Computed values

[DFT (r2SCAN)] half-Heusler CoSbV: volume = 16.4 Å³ per atom
[DFT (r2SCAN)] Ba3MgSn3 (C2/m): volume = 36.8 Å³ per atom
[DFT (r2SCAN)] LiIn3P2S2 (Fmm2): volume = 24.4 Å³ per atom
[DFT (r2SCAN)] SrCaPb (Pnma): volume = 35.7 Å³ per atom [expt.: volume = 35.84 Å³/atom (diffraction)]
[DFT (r2SCAN)] Li2Cd5O5 (Amm2): volume = 15.0 Å³ per atom
[HSEsol] Cu2InAlSe2S2 (P1): volume = 20.9 Å³ per atom
[hybrid DFT (HSE06)] BaCuSe3Y (Cmcm): volume = 26.0 Å³ per atom
[r2SCAN+rVV10] sodium ditungstate (Na2W2O7) (P-1): volume = 13.1 Å³ per atom [expt.: Na2W2O7 (Cmce): volume = 14.36 Å³/atom (diffraction)]